We ran r2SCAN meta-GGA on YZn2AlSi (space group No. 44) and found that its mean atomic volume is 18 Å³ per atom.

We ran DFT (PBEsol) on BeTe (space group No. 136) and found that its mean atomic volume is 23 Å³ per atom.

We ran PET-OMat-S (machine-learned potential) on InAl5P6 (space group No. 156) and found that its mean atomic volume is 22 Å³ per atom.

We ran r2SCAN meta-GGA on CaZnO2 (space group P4/mmm) and found that its mean atomic volume is 12 Å³ per atom.

When BeAg2SnTe3Se (space group No. 1) is calculated with optB86b-vdW (remark: doubtful: it includes the strain energy of another functional's geometry), the energy relative to the composition-weighted average of BeAg2SnSe4 and BeAg2SnTe4 in their I-4 forms is 5.723 meV per atom.

When Mg4HgSTe4 (space group R3m) is calculated with DFT (PBEsol), the E_f is -0.8 eV per atom.

When WRh3 (space group No. 221) is calculated with RPA@r2SCAN, the E_f is -0.2 eV per atom.

When NbMoN (space group P4/nmm) is calculated with HSE06 hybrid DFT (remark: without LO-TO splitting), the highest phonon wavenumber at q = 0 (without LO–TO splitting) is 608 1/cm.

When Cd2Zn4Se3Te3 (space group P3m1) is calculated with r2SCAN meta-GGA, the conduction-band effective mass is 0.11 m0.

When KRbAl2Se4 (space group Pm) (on the lattice of KRbAl2S4) is calculated with HISS+SOC, the theoretical bandgap is 4.1 eV.

We ran DFT (PBEsol) on VCo3Zn2 (space group No. 123) (remark: without LO-TO splitting) and found that its highest phonon wavenumber at q = 0 (without LO–TO splitting) is 298 1/cm.

We ran rev-vdW-DF2 on Hf2TaC3 (space group No. 164) and found that its theoretical bandgap is 0.0 eV.

When gamma-SrRh2As2 is calculated with HSE06 hybrid DFT, the mean atomic volume is 20 Å³ per atom.

We ran HSE06 hybrid DFT on Ga3AlAs2Sb2 (space group No. 156) (under biaxial strain of -3% in the (11-20) plane, other dimensions fixed) and found that its theoretical bandgap is 0.2 eV.

Experiment gives InSe (R3m) a highest zone-centre phonon of 227 cm⁻¹ (gamma (layered), Raman). When γ-InSe is calculated with HSE06+D3 (remark: without LO-TO splitting), the highest phonon wavenumber at q = 0 (without LO–TO splitting) is 230 1/cm.

When Be2SnSiAs4 (space group No. 82) (+1.6% (110) biaxial strain) is calculated with HISS (remark: without LO-TO splitting), the highest phonon wavenumber at q = 0 (without LO–TO splitting) is 542 1/cm.

When MgZr2N (space group No. 12) is calculated with HISS (remark: doubtful), the mean atomic volume is 18 Å³ per atom.

In the lab, unstrained MgSiO3 (enstatite, Pbca) shows a band gap of 8.8 eV (300 K, normal-incidence specular reflectance). When post-perovskite MgSiO3 (ε_[010] = -1%, uniaxial) is calculated with RS-DDH, the theoretical lowest direct band-gap energy E_dir is 8.395 eV.

When MgY3O (space group No. 221) is calculated with DFT-LDA, the mean atomic volume is 21 Å³ per atom.

When WP (space group No. 187) is calculated with vdW-DF3-opt2, the density of states within about 0.4 eV of the Fermi energy is 0.399 states/eV per atom.

We ran rSCAN on Li2Ba2ZrSe3S2 (space group No. 12) (remark: doubtful: it includes the strain energy of another functional's geometry) and found that its energy relative to the composition-weighted average of Li2Ba2ZrS5 and Li2Ba2ZrSe5 in their C2/m forms is 15.31 meV per atom.

When YCo2Ge2 (space group No. 139) is calculated with DFT (PBEsol), the density of states within about 0.2 eV of the Fermi energy is 0.646 states/eV per atom.

When BaCaAg2As2 (space group No. 164) (-2% (11-20) biaxial strain) is calculated with HSE06 hybrid DFT, the theoretical lowest direct band-gap energy E_dir is 0.536 eV, the ΔE vs. the undeformed cell is 6.795 meV per atom and the ⟨σ∥⟩ (tension positive) is -2.265 GPa.

When Mg2HgZn2O5 (space group No. 160) (under an applied pressure of 12 GPa) is calculated with HSEsol, the theoretical lowest direct band-gap energy E_dir is 1.150 eV.